Task: estimate the HLE17 result for SrSnP2O8 (C2/m).
Answer: mean electron mass 0.88 electron masses

Q: What does PET-OMAD-S (machine-learned potential) give for Ga2Al3P4As (Imm2) (under 8 GPa pressure)?
A: The lowest optical phonon at the zone centre (negative if imaginary) is 63.20 cm⁻¹.

Task: estimate the r2SCAN meta-GGA result for Ba5In (P4/mmm) ((100) plane strained biaxially by -2.4%).
Answer: lowest optical phonon at the zone centre (negative if imaginary) 19.42 cm⁻¹

Task: estimate the optB88-vdW result for TiAuAl (Cmcm).
Answer: density of states within about 0.4 eV of the Fermi level 0.876 states/eV per atom

Q: What does DFT (PBEsol) give for HfZrN2O (I4mm) (under 6 GPa pressure)?
A: The theoretical band gap is 1.7 eV.

Task: estimate the DFT (PBEsol) result for Na2BeGeSe3S (P1) ((001) plane strained biaxially by -0.75%).
Answer: volume 23 Å³ per atom

Q: What does PET-OMat-S (machine-learned potential) give for Pd3Au (I4/mmm) ((100) plane strained biaxially by -1.5%)?
A: The energy relative to the unstrained cell is 2.108 meV/atom and the mean in-plane stress, positive in tension is -1.530 GPa.

Task: estimate the WC result for Pb2LaNbO6 (I4/m) (remark: doubtful: it includes the strain energy of another functional's geometry).
Answer: energy of formation -2.2 eV per atom

Task: estimate the r2SCAN meta-GGA result for BiSb3Ge2O10 (P1).
Answer: volume 15 Å³ per atom

Q: What does HSE06 hybrid DFT give for InAl5As3P3 (P3m1) ((0001) plane strained biaxially by -2%)?
A: The lattice constant a is 3.910 Å, the lattice constant c is 19.81 Å, the density is 3.593 g/cm³, the mean distance to the nearest neighbour is 2.400 Å, the shortest distance from P to its first shell of neighbours is 2.369 Å and the longest distance from P to its first shell of neighbours is 2.386 Å.

Task: estimate the PET-OMat-S (machine-learned potential) result for Ga2AlSbAs2 (Cm).
Answer: energy of formation -0.3 eV per atom

Q: What does PBEsol+D3(BJ)+SOC give for SnH3Cl (Cmc2_1) (under 4 GPa pressure)?
A: The theoretical smallest direct gap is 3.842 eV.

Task: estimate the DFT-LDA result for HgMg2ZnSeTe3 (Amm2).
Answer: volume 30 Å³ per atom

Task: estimate the HSE06 hybrid DFT result for Ba2Zn2Al (Immm) (remark: without LO-TO splitting).
Answer: top optical phonon 283 cm⁻¹

Task: estimate the vdW-DF2 result for CuC4N2H4Cl2 (C2/m) (remark: without LO-TO splitting).
Answer: top optical phonon 3159 cm⁻¹

Q: What does B3PW91 give for tristrontium aluminate (I4/mmm) ((001) plane strained biaxially by +1.6%)?
A: The theoretical smallest direct gap is 4.350 eV.
When unstrained Sr3Al2O6 (Pa-3) is measured, the band gap is 6.3 eV.

Task: estimate the DFT (PBEsol) result for HfZrGa2 (Amm2).
Answer: energy of formation -0.6 eV per atom

Q: What does r2SCAN meta-GGA give for Ba2CaBi2 (P-3m1)?
A: The volume is 43 Å³ per atom.

Task: estimate the DFT (PBEsol) result for YGe3 (Cmcm) ((010) plane strained biaxially by +2.4%).
Answer: longest distance from Y to its first shell of neighbours 3.211 Å and strain normal to the (010) plane -1.608 %

Q: What does DFT (PBEsol) give for Ca2ZnAs2 (Cmc2_1) (remark: doubtful)?
A: The static permittivity is 18.

Q: What does HSE03 give for Mg3RhAg2 (P4/mmm)?
A: The theoretical band gap is 0.0 eV.

Task: estimate the DFT (PBEsol) result for ZrMn2O6 (P-31m) (remark: not the ground state).
Answer: hole mass (harmonic mean over directions) 1.507 m_e and largest spin moment on one atom 2.490 μB

Q: What does AFQMC give for BaAg2S2 (P-3m1)?
A: The cohesive energy is 3.728 eV/atom.

Q: What does DFT (PBEsol) give for cadmium germanium nitride (I-42d) ((001) plane strained biaxially by +1.6%)?
A: The volume is 13 Å³ per atom.

Task: estimate the rVV10 result for SnTiTe4 (P2/m) (under 1.5 GPa pressure).
Answer: theoretical band gap 0.0 eV

Q: What does HSE06 hybrid DFT give for Ta10ZrV (C2/m)?
A: The density of states within about 0.4 eV of the Fermi level is 1.166 states/eV per atom and the highest zone-centre vibration of the computed cell is 200.4 cm⁻¹.

Task: estimate the DFT-LDA result for MgHgO2 (R-3m).
Answer: elastic constant C13 66.77 GPa, elastic constant C33 455.2 GPa, elastic constant C44 4.78 GPa and Poisson's ratio (Hill average) 0.378

Q: What does DFT-LDA give for molybdenum ditelluride (P-6m2) ((0001) plane strained biaxially by +2%)?
A: The volume is 28 Å³ per atom.
When unstrained MoTe2 (P63/mmc) is measured, the volume is 24.96 Å³/atom (diffraction).

Q: What does r2SCAN meta-GGA give for Al4NPAs2 (P-42m) ((001) plane strained biaxially by -1%)?
A: The volume is 18 Å³ per atom.

Task: estimate the rVV10 result for ScBr2Cl (C2/m).
Answer: bulk modulus 16 GPa

Task: estimate the PBEsol+D3(BJ)-ATM result for Na2YScTe4 (P2/m).
Answer: hole mass (harmonic mean over directions) 0.276 m_e, shear modulus (Hill average) 23.59 GPa, Young's modulus (Hill average) 58.89 GPa, highest zone-centre vibration of the computed cell 232.8 cm⁻¹, Poisson's ratio (Hill average) 0.248 and longitudinal speed of sound in a polycrystal 3.699 km/s

Q: What does r2SCAN+rVV10 give for CoPt2NiSi2 (R3m) (+0.75% biaxial strain in the (0001) plane)?
A: The density of states within about 0.2 eV of the Fermi level is 0.322 states/eV per atom, the energy relative to the unstrained cell is 1.298 meV/atom and the mean in-plane stress, positive in tension is 1.946 GPa.